formula, space group, system, method, mean atomic volume [Å³ per atom], measured
Cl6Cs2Np, "Fm-3m, cubic", -, r2SCAN, 34.0, -
C14H14N4O4, P-1, at 1 GPa, PET-MAD-S 1.6+D3(BJ) (machine-learned potential), 8.6, "C14H14N4O4 (P-1) at ambient pressure: volume 9.93 Å³/atom (298 K, diffraction)"
Al3GaN2P2, "P3m1, trigonal", -, r2SCAN, 15.3, -
AuBiO2, P63/mmc, -, PBEsol, 18.2, -
B8 AlAs, -, -2% uniaxial strain along [0001], MACE-MPA-0 (machine-learned potential), 18.4, unstrained AlAs (F-43m): volume 22.67 Å³/atom (diffraction)
Ga4In2PSb5, "P3m1, trigonal", -, BEEF-vdW, 31.3, -
Au5CoFe3Ni, "Pm, monoclinic", -, PET-OMat-S (machine-learned potential), 14.9, -
BrFO2, "Cc, monoclinic", at 1 GPa, vdW-DF-cx, 14.1, -
Ag4Pt, "R-3m, rhombohedral", -, LDA, 15.7, -
FeRhTi4, "P4/mmm, tetragonal", -1% uniaxial strain along [110], PET-OMat-S (machine-learned potential), 14.8, -
Ag3Se4Te, "C2/m, monoclinic", -, PBEsol, 21.5, -
MgO2Zn, "C2/m, monoclinic", -, rigid-ion Morse (force field), 9.3, -